Computed values

K4Na4Tl3InAl4F24 in P-43m, (110) surface by r2SCAN+rVV10 (remark: about 1.4 eV less on a face of like energy) → IE (semilocal DFT) 5.63 eV, semilocal EA 0.88 eV
Cu2Ga2MoO16W3 in P1 by DFT-HSE06 → magnetic moment 0.00 μB per atom
IrPt2 in P-3m1 by DFT-r2SCAN → crystal density 21.61 g/cm3, cohesive energy per atom 6.10 eV per atom, DOS at the Fermi level 1.459 per eV per atom
GdO12Sc2Y2Zr in Cm by DFT-HSE06 → calculated VBM–CBM gap 5.12 eV
AlOZr3 in Pm-3m by DFT-r2SCAN → cell volume per atom 17.5 A^3/atom
Hf6Be2PbSi4Te2 in Cmmm by r2SCAN+rVV10 → E_form -0.73 eV per atom
Cu3Sn in P4/nmm by DFT-r2SCAN → cell volume per atom 15.6 A^3/atom [expt.: Cu3Sn (Cmcm): volume = 14.28 Å³/atom (293 K, diffraction)]
Hg2O4S3 in C2 by r2SCAN+rVV10 → crystal density 6.14 g/cm3, E_hull (compound itself excluded from the hull) 4 meV/atom, cohesive energy per atom 3.30 eV per atom
Pt8Re (411) in I4/mmm by DFT-r2SCAN → γ_surf 1.89 J m⁻²
Au3Hf4Na5O12 in Cmcm by DFT-r2SCAN → magnetic moment 0.00 μB per atom
LiPtZn2 in F-43m, (331) surface by r2SCAN+rVV10 → γ_surf 1.26 J m⁻²
Pt3Hg2Zn2 in C2/m by DFT (LDA) → cell volume per atom 16.6 A^3/atom
Ba6MgO26Sr20 in Cm by DFT-r2SCAN → modulus of rigidity 47 GPa, modulus of elasticity in tension 117 GPa
CdO in Fm-3m by DFT-r2SCAN → calculated VBM–CBM gap 0.07 eV [expt.: optical gap = 2.3 eV]
CLa3Te (210) in Pm-3m by r2SCAN+rVV10 → γ_surf 0.74 J m⁻²
BCo2Mn (201) in Pnma by DFT-r2SCAN → γ_surf 2.65 J m⁻²
MgN4Si2Zn in Pc by DFT-r2SCAN → cell volume per atom 10.4 A^3/atom
Mg4Sb2O9 in P-3c1 by DFT-HSE06 → calculated Eg (direct) 4.97 eV, calculated band gap including spin-orbit coupling 4.93 eV, crystal density 5.00 g/cm3, E_hull (compound itself excluded from the hull) -15 meV/atom
Sb2Sc5Si2 (100) in Cmce by DFT-r2SCAN → γ_surf 0.70 J m⁻²
Pb12Ti11TcO35F in Fmm2 by HSEsol → crystal density 7.88 g/cm3
CoMnSi4 in P4/mmm by DFT-r2SCAN → cell volume per atom 12.4 A^3/atom
KTaSe3 in Pnma by DFT-r2SCAN → calculated Eg (direct) 0.91 eV
Fr3SbTe3 (11-20) in R3m by band alignment in G0W0 (on r2SCAN's bands) (remark: about 1.4 eV more on a face of like energy) → G0W0 ionization potential 3.81 eV, electron affinity χ of the lowest-energy surface from G_0W_0 1.25 eV
As2Cd4Cs5I3Te2 in P4/mmm by DFT-HSE06 → calculated Eg (direct) 2.12 eV, calculated band gap including spin-orbit coupling 1.94 eV